Computed values

With PBEsol, we obtain for the (100) surface of HfPd4In3 in I4/mmm (6.9 Å film) a surface energy of 1.19 J/m^2.
Calculations on aluminum incorporated on the cobalt sublattice (AlCo) (site 2 of 2) in triclinic Co2B2O5 in P-1 (1 in 8) with HSE12 yield a calculated widest DOS gap near the Fermi level E_F of 2.441 eV, a calculated occupied-unoccupied gap of 2.441 eV, a total spin magnetic moment of the cell of 20 μB and a largest local magnetic moment (spin contribution) of 2.711 μB.
With r2SCAN, we obtain for the (0 1 0) surface of monoclinic SnPb4SSe4 in C2/m (4.3 Å film) an avg. NN distance r_NN of 2.768 Å, a film thickness t from the outermost nuclear positions of 2.222 Å and a shortest interatomic distance of 2.717 Å.
Calculations on the (1 1 0) surface of tetragonal intermetallic Ta5WRu4 in P4/mmm (9.0 Å film) with PBEsol yield a DOS near E_F (about ±0.2 eV) of 0.695 states/eV per atom.
With r2SCAN, we obtain for L12 FePd3 in Pm-3m a DOS near E_F (about ±0.4 eV) of 0.716 states/eV per atom, a spin polarization near E_F of -46.00 % and a largest local magnetic moment (spin contribution) of 3.577 μB. Experimentally, FePd3 (Pm-3m) has an ordered moment of 2.73 μB (AuCu3 type, for Fe, literature value, atomic order possibly incomplete).
Calculations on Zn substituting for Ni in O1-NiO2 in P-3m1 (16.7% Zn) with LDA (VWN)+U yield a calculated widest DOS gap near the Fermi level E_F of 0.681 eV and a calculated occupied-unoccupied gap of 0.202 eV.
With HSE06, we obtain for Cd substituting for Mg in RbKMgCl4 in I4mm (1 in 5) an a-axis length of 5.052 Å, a unit-cell edge length c of 15.99 Å, a mean distance between the dopant and its 6 nearest neighbours of 2.608 Å and a change in cell volume per atom of 2.041 %.
Calculations on selenium incorporated on the tellurium sublattice (SeTe) in monoclinic TiSTe in P2/m (1 in 8) with optPBE-vdW (remark: doubtful: it includes the strain energy of another functional's geometry) yield a substitution energy E_sub of -0.62 eV.
With PBEsol, we obtain for a neutral U vacancy in UIr2Si2 in I4/mmm (30-atom cell) a mean outward relaxation of the nearest neighbours around the defect of -0.001 Å and a max. displacement of host atoms of 0.078 Å.
Calculations on neutral copper on the aluminum site (CuAl) (next to 9 Al and 3 Cu) in triclinic intermetallic TiCuAl2 in P1 (36-atom cell) with r2SCAN yield a DOS near E_F (about ±0.4 eV) of 0.634 states/eV per atom.
With r2SCAN, we obtain for titanium incorporated on the tungsten sublattice (TiW) in tetragonal intermetallic WCo2Al in P4/mmm (1 in 8) a DOS near E_F (about ±0.4 eV) of 0.487 states/eV per atom.
Calculations on magnesium incorporated on the aluminum sublattice (MgAl) (site 1 of 2) in monoclinic Al2Ga3N4P in Cm (1 in 6) with HSE06 (remark: doubtful: it includes the strain energy of another functional's geometry) yield a substitution energy E_sub of 1.15 eV.
With HISS+SOC, we obtain for a (11-20)-oriented film of cesium potassium gold arsenide Cs3K2AuAs2 (about 9 Å thick (on the ordered crystal's own axes)) a calculated min. direct gap of 0.697 eV.
With PBEsol, we obtain for tetragonal gold tin antimonide AuSn5Sb4 in I4/mmm a volume of 27.0 Å³ per atom.
Calculations on P substituting for N in Na3N in Pm-3m (1 in 8) with PBEsol yield a substitution energy E_sub of -1.33 eV.
With PBEsol, we obtain for the (10-10) surface of hexagonal yttrium ruthenium indium germanide Y3RuIn3Ge2 in P-62m (18.8 Å film) a DOS near E_F (about ±0.2 eV) of 0.539 states/eV per atom.
Calculations on the (0 0 1) surface of tetragonal barium palladium germanide BaPd4Ge4 in I4/m (7.2 Å film) with WC yield a DOS near E_F (about ±0.2 eV) of 0.540 states/eV per atom.
Calculations on the (11-20) surface of MgAuP in P3m1 (10.3 Å film) with PBEsol yield a calculated min. direct gap of 0.206 eV.
With PBEsol, we obtain for Nb4Rh4As3P in Pm a polycrystalline longitudinal sound velocity of 5.919 km/s, an aggregate shear-wave velocity V_S of 2.892 km/s and a Debye temperature (elastic) of 393.7 K.
With r2SCAN, we obtain for vanadium incorporated on the titanium sublattice in tetragonal lanthanum titanium aluminum germanide LaTiAlGe2 in I-4m2 (1 in 5) an a-axis length of 4.110 Å, a unit-cell edge length c of 12.00 Å, a mean distance between the dopant and its 8 nearest neighbours of 2.748 Å and a change in cell volume per atom of -0.254 %.
Calculations on C15 Co2Yb with r2SCAN (remark: 4f moments left out) yield a DOS near E_F (about ±0.4 eV) of 0.860 states/eV per atom, a spin polarization near E_F of -72.75 % and a largest local magnetic moment (spin contribution) of 1.622 μB.
With PBEsol, we obtain for Ga3Al2As2Sb3 in I-4m2 a frequency of the lowest Γ-point optical mode (negative values denote imaginary frequencies) of 44.35 1/cm.
With SCAN+rVV10, we obtain for orthorhombic PbKF2Br in Cmcm (remark: doubtful: it includes the strain energy of another functional's geometry) a formation energy per atom of -2.37 eV/atom.
With LDA, we obtain for rhombohedral intermetallic MnPt2Sn4 in R-3m a DOS near E_F (about ±0.4 eV) of 0.455 states/eV per atom, a spin polarization near E_F of -20.55 % and a largest local magnetic moment (spin contribution) of 3.390 μB.
With r2SCAN+rVV10, we obtain for neutral antimony on the scandium site (SbSc) in trigonal Sc2GeSb2Te7 in P-3m1 (36-atom cell) a mean outward relaxation of the nearest neighbours around the defect of 0.114 Å and a max. displacement of host atoms of 0.136 Å.
Calculations on the (11-20) surface of trigonal SnGeSiO6 in P312 (9.6 Å film) with r2SCAN yield a surface energy of 1.66 J/m^2.
With PBEsol, we obtain for the (1 0 0) surface of tetragonal intermetallic IrPt3 in P4/nmm (6.9 Å film) a WF of 5.15 eV.
Calculations on sodium incorporated on the germanium sublattice (NaGe) in hexagonal scandium germanide Sc5Ge3 in P6_3/mcm (1 in 12) with GAM yield a substitution energy E_sub of 3.76 eV.
Calculations on a neutral Ti-on-Al antisite (5-fold site) in Ti2CoCu3Al2 in Pm (32-atom cell, from the pure elements) with PBEsol yield a formation enthalpy of 0.22 eV.
Calculations on the (1 1 0) surface of cubic lithium cadmium germanide Li2CdGe in Fm-3m (9.0 Å film) with PBEsol yield a calculated band gap E_g of 0.00 eV.
Calculations on the (10-11) surface of rhombohedral intermetallic Pt2NiIn4 in R-3m (3.6 Å film) with BEEF-vdW yield a WF of 4.24 eV.
With rVV10, we obtain for hexagonal platinum telluride PtTe2 in P6_3mc a formation energy per atom of -0.33 eV/atom. Experimentally, PtTe2 (P-3m1) has a formation enthalpy of -81 kJ/mol (powder, 298.15 K, calorimetry).